{"compound": "SnSi7", "space_group": "Pmm2, #25", "system": "using the GeSi7 cell parameters", "method": "SevenNet-l3i5 (machine-learned potential)", "GH [GPa]": 37.10, "VRH-averaged elastic modulus E [GPa]": 98.61, "Hill-averaged Poisson ratio": 0.329, "longitudinal sound velocity vl (polycrystalline) [km/s]": 6.801, "polycrystalline shear wave velocity [km/s]": 3.434, "Debye temperature from elastic wave velocities [K]": 416.8}
{"compound": "rock-salt GeS", "method": "GGA-PBEsol", "GH [GPa]": 53.91, "VRH-averaged elastic modulus E [GPa]": 129.5, "elastic modulus C11 [GPa]": 199.7, "elastic modulus C12 [GPa]": 8.33, "elastic modulus C44 [GPa]": 35.98, "Hill-averaged Poisson ratio": 0.201}
{"compound": "bcc Sr", "method": "MACE-MPA-0 (machine-learned potential)", "GH [GPa]": 4.11, "VRH-averaged elastic modulus E [GPa]": 11.06, "elastic modulus C11 [GPa]": 12.24, "elastic modulus C12 [GPa]": 11.78, "elastic modulus C44 [GPa]": 12.62, "Hill-averaged Poisson ratio": 0.346, "experiment": "Sr (Fm-3m): Young's modulus 15.69 GPa (polycrystal, 298 K); Sr (fcc, Fm-3m): Poisson's ratio 0.28 (polycrystal); Sr (α (A1), Fm-3m): shear modulus 6.03 GPa (298 K)"}
{"compound": "WTeMoO9", "space_group": "P2/m, #10", "method": "PET-OMat-S (machine-learned potential)", "GH [GPa]": 105.6, "VRH-averaged elastic modulus E [GPa]": 257.2}
{"compound": "2H-InAs", "method": "GGA-PBEsol", "remark": "doubtful", "GH [GPa]": 24.13, "VRH-averaged elastic modulus E [GPa]": 63.24, "elastic modulus C11 [GPa]": 89.43, "elastic modulus C12 [GPa]": 45.12, "elastic modulus C13 [GPa]": 30.60, "elastic modulus C33 [GPa]": 109.3, "experiment": "InAs (F-43m): shear modulus 28 GPa, Young's modulus 74 GPa"}
{"compound": "CrMnBa2O6", "space_group": "P4/mmm, #123", "method": "MACE-MPA-0 (machine-learned potential)", "remark": "not the ground state", "GH [GPa]": 68.89, "VRH-averaged elastic modulus E [GPa]": 170.6, "elastic modulus C11 [GPa]": 209.2, "elastic modulus C12 [GPa]": 83.07, "elastic modulus C13 [GPa]": 73.54, "elastic modulus C33 [GPa]": 128.6}
{"compound": "Pd4Ni2Ge3", "space_group": "Amm2", "method": "PET-OMat-S (machine-learned potential)", "GH [GPa]": 36.58, "VRH-averaged elastic modulus E [GPa]": 101.7}
{"compound": "VWO5", "space_group": "Pmn21", "method": "CHGNet 0.3.0 (machine-learned potential)", "GH [GPa]": 33.26, "VRH-averaged elastic modulus E [GPa]": 91.03, "Hill-averaged Poisson ratio": 0.368, "longitudinal sound velocity vl (polycrystalline) [km/s]": 5.361, "polycrystalline shear wave velocity [km/s]": 2.447, "Debye temperature from elastic wave velocities [K]": 345.4}
{"compound": "stishovite (SiO2)", "space_group": "P42/mnm, #136", "method": "GGA-PBEsol", "GH [GPa]": 211.5, "VRH-averaged elastic modulus E [GPa]": 511.8, "elastic modulus C11 [GPa]": 424.5, "elastic modulus C12 [GPa]": 200.5, "elastic modulus C13 [GPa]": 184.7, "experiment": "shear modulus 220 GPa (stishovite), Young's modulus 536.16 GPa (stishovite, 298 K, isotropic aggregate average from single-crystal elastic constants), C11 466 GPa (stishovite, Brillouin scattering), C12 211 GPa (stishovite (rutile structure), 298 K), C13 203 GPa (stishovite (rutile structure), 298 K)"}
{"compound": "K2Mg2SbBi", "space_group": "P4mm, #99", "method": "GGA-PBE", "GH [GPa]": 13.65, "VRH-averaged elastic modulus E [GPa]": 33.70, "elastic modulus C11 [GPa]": 49.69, "elastic modulus C12 [GPa]": 6.84, "elastic modulus C13 [GPa]": 11.97}
{"compound": "Zn4CdS5", "space_group": "R3m, #160", "method": "Stillinger-Weber (force field)", "GH [GPa]": 29.23, "VRH-averaged elastic modulus E [GPa]": 78.11, "elastic modulus C11 [GPa]": 121.3, "elastic modulus C12 [GPa]": 56.60, "elastic modulus C13 [GPa]": 58.28, "elastic modulus C33 [GPa]": 126.7}
{"compound": "Ni3Au3Fe2", "space_group": "P-4m2, #115", "method": "MACE-MPA-0 (machine-learned potential)", "GH [GPa]": 51.15, "VRH-averaged elastic modulus E [GPa]": 138.8, "elastic modulus C11 [GPa]": 197.1, "elastic modulus C12 [GPa]": 150.9, "elastic modulus C13 [GPa]": 136.0, "elastic modulus C33 [GPa]": 214.2}
{"compound": "CaF2-type Ga2Pt", "method": "PET-OMat-S (machine-learned potential)", "GH [GPa]": 19.68, "VRH-averaged elastic modulus E [GPa]": 55.13, "elastic modulus C11 [GPa]": 114.2, "elastic modulus C12 [GPa]": 81.93, "elastic modulus C44 [GPa]": 22.46}
{"compound": "Al2PAs", "space_group": "R3m, #160", "system": "using the Ga2PAs cell parameters", "method": "PET-OMat-S+D3(BJ) (machine-learned potential)", "GH [GPa]": 42.67, "VRH-averaged elastic modulus E [GPa]": 108.7, "elastic modulus C11 [GPa]": 145.9, "elastic modulus C12 [GPa]": 52.05, "elastic modulus C13 [GPa]": 42.77, "elastic modulus C33 [GPa]": 154.8}
{"compound": "InAl3Zn2Se8", "space_group": "C2, #5", "method": "PET-MAD-S 1.6 (machine-learned potential)", "GH [GPa]": 25.56, "VRH-averaged elastic modulus E [GPa]": 63.73}
{"compound": "antifluorite Li2S", "space_group": "Fm-3m", "method": "GGA-PBE", "GH [GPa]": 33.17, "VRH-averaged elastic modulus E [GPa]": 78.35, "elastic modulus C11 [GPa]": 84.35, "elastic modulus C12 [GPa]": 19.20, "elastic modulus C44 [GPa]": 33.58}
{"compound": "Ti2SrPbO6", "space_group": "Amm2, #38", "method": "MACE-MPA-0 (machine-learned potential)", "GH [GPa]": 40.86, "VRH-averaged elastic modulus E [GPa]": 102.0, "Hill-averaged Poisson ratio": 0.249, "longitudinal sound velocity vl (polycrystalline) [km/s]": 4.596, "polycrystalline shear wave velocity [km/s]": 2.658, "Debye temperature from elastic wave velocities [K]": 364.7}
{"compound": "La2SbF2Cl", "space_group": "P4mm", "method": "PET-MAD-S 1.6 (machine-learned potential)", "remark": "doubtful: the cell is unstable against strain in DFT", "GH [GPa]": 18.35, "VRH-averaged elastic modulus E [GPa]": 50.76, "elastic modulus C11 [GPa]": 110.2, "elastic modulus C12 [GPa]": 41.24, "elastic modulus C13 [GPa]": 64.47, "elastic modulus C33 [GPa]": 89.23}
{"compound": "Al2Cu2Pt", "space_group": "R3m, #160", "method": "PET-OMat-S (machine-learned potential)", "GH [GPa]": 44.71, "VRH-averaged elastic modulus E [GPa]": 119.9, "elastic modulus C11 [GPa]": 170.6, "elastic modulus C12 [GPa]": 97.82, "elastic modulus C13 [GPa]": 89.69, "elastic modulus C33 [GPa]": 250.3}
{"compound": "PtNi3SiGe3", "space_group": "Pm", "method": "MACE-MPA-0 (machine-learned potential)", "GH [GPa]": 53.95, "VRH-averaged elastic modulus E [GPa]": 142.7, "Hill-averaged Poisson ratio": 0.322, "longitudinal sound velocity vl (polycrystalline) [km/s]": 4.761, "polycrystalline shear wave velocity [km/s]": 2.438, "Debye temperature from elastic wave velocities [K]": 336.5}
{"compound": "Cd5Mg3S7Se", "space_group": "P3m1, #156", "method": "MACE-MPA-0 (machine-learned potential)", "GH [GPa]": 15.13, "VRH-averaged elastic modulus E [GPa]": 41.27, "elastic modulus C11 [GPa]": 72.05, "elastic modulus C12 [GPa]": 44.80, "elastic modulus C13 [GPa]": 34.37, "elastic modulus C33 [GPa]": 82.16}
{"compound": "Bi2La", "space_group": "Cmmm, #65", "method": "MACE-MPA-0 (machine-learned potential)", "GH [GPa]": 14.73, "VRH-averaged elastic modulus E [GPa]": 40.07, "Hill-averaged Poisson ratio": 0.360, "longitudinal sound velocity vl (polycrystalline) [km/s]": 2.677, "polycrystalline shear wave velocity [km/s]": 1.252, "Debye temperature from elastic wave velocities [K]": 131.1}
{"compound": "Ga2AlAs2Bi", "space_group": "I-4m2, #119", "method": "PET-MAD-S 1.6 (machine-learned potential)", "GH [GPa]": 35.76, "VRH-averaged elastic modulus E [GPa]": 89.01, "elastic modulus C11 [GPa]": 108.5, "elastic modulus C12 [GPa]": 25.43, "elastic modulus C13 [GPa]": 41.73, "elastic modulus C33 [GPa]": 88.00}
{"compound": "Ni", "space_group": "Fm-3m, #225", "system": "relaxed from fcc", "method": "MACE-MPA-0 (machine-learned potential)", "GH [GPa]": 94.92, "VRH-averaged elastic modulus E [GPa]": 248.4, "elastic modulus C11 [GPa]": 290.1, "elastic modulus C12 [GPa]": 179.1, "elastic modulus C44 [GPa]": 136.0, "Hill-averaged Poisson ratio": 0.308, "experiment": "shear modulus 80 GPa, Young's modulus 207 GPa (fcc, average), C11 246.5 GPa (fcc), C12 153 GPa (fcc, 300 K), C44 124.2 GPa (single crystal, 300 K), Poisson's ratio 0.31 (fcc)"}
{"compound": "WTiSnTe6", "space_group": "Cm, #8", "method": "PET-OMat-S (machine-learned potential)", "GH [GPa]": 10.97, "VRH-averaged elastic modulus E [GPa]": 26.93, "Hill-averaged Poisson ratio": 0.227, "longitudinal sound velocity vl (polycrystalline) [km/s]": 2.098, "polycrystalline shear wave velocity [km/s]": 1.246, "Debye temperature from elastic wave velocities [K]": 133.5}
{"compound": "GaInNAs", "space_group": "P3m1, #156", "method": "SevenNet-0 (machine-learned potential)", "GH [GPa]": 23.46, "VRH-averaged elastic modulus E [GPa]": 62.82, "elastic modulus C11 [GPa]": 100.7, "elastic modulus C12 [GPa]": 52.24, "elastic modulus C13 [GPa]": 44.32, "elastic modulus C33 [GPa]": 102.1}
{"compound": "zinc-blende GaSb", "space_group": "F-43m", "method": "GGA-PBE", "GH [GPa]": 28.50, "VRH-averaged elastic modulus E [GPa]": 70.88, "elastic modulus C11 [GPa]": 73.11, "elastic modulus C12 [GPa]": 32.49, "elastic modulus C44 [GPa]": 35.78, "Hill-averaged Poisson ratio": 0.243, "experiment": "shear modulus 34.2 GPa (isotropic average of measured elastic constants), Young's modulus 76 GPa (cubic, 298 K), C11 88.34 GPa (single crystal, 300 K), C12 41.43 GPa (zinc blende), C44 43.3 GPa (single crystal, 298 K, adiabatic), Poisson's ratio 0.3 (sphalerite)"}
{"compound": "Ga4PAs2Sb", "space_group": "Cm, #8", "method": "PET-OMAD-S (machine-learned potential)", "GH [GPa]": 35.82, "VRH-averaged elastic modulus E [GPa]": 90.07, "Hill-averaged Poisson ratio": 0.257, "Vickers hardness HV from an empirical formula [GPa]": 5.409, "longitudinal sound velocity vl (polycrystalline) [km/s]": 4.605, "polycrystalline shear wave velocity [km/s]": 2.633}
{"compound": "Hg5S3Se2", "space_group": "R3m, #160", "method": "LDA", "GH [GPa]": 15.15, "VRH-averaged elastic modulus E [GPa]": 41.99, "elastic modulus C11 [GPa]": 87.31, "elastic modulus C12 [GPa]": 50.62, "elastic modulus C13 [GPa]": 45.51, "elastic modulus C33 [GPa]": 94.74}
{"compound": "NiPd2Pt", "space_group": "Pmm2, #25", "method": "PET-OMat-S (machine-learned potential)", "GH [GPa]": 54.80, "VRH-averaged elastic modulus E [GPa]": 149.7, "Hill-averaged Poisson ratio": 0.365, "longitudinal sound velocity vl (polycrystalline) [km/s]": 4.377, "polycrystalline shear wave velocity [km/s]": 2.015, "Debye temperature from elastic wave velocities [K]": 278.2}
{"compound": "VZr2CN2", "space_group": "P-3m1, #164", "method": "SevenNet-0 (machine-learned potential)", "GH [GPa]": 53.72, "VRH-averaged elastic modulus E [GPa]": 151.2, "elastic modulus C11 [GPa]": 344.2, "elastic modulus C12 [GPa]": 223.6, "elastic modulus C13 [GPa]": 229.8, "elastic modulus C33 [GPa]": 390.0}
{"compound": "ZrSiC2", "space_group": "P63mc, #186", "method": "SevenNet-l3i5 (machine-learned potential)", "GH [GPa]": 44.71, "VRH-averaged elastic modulus E [GPa]": 121.5, "elastic modulus C11 [GPa]": 245.8, "elastic modulus C12 [GPa]": 107.3, "elastic modulus C13 [GPa]": 89.00, "elastic modulus C33 [GPa]": 231.4}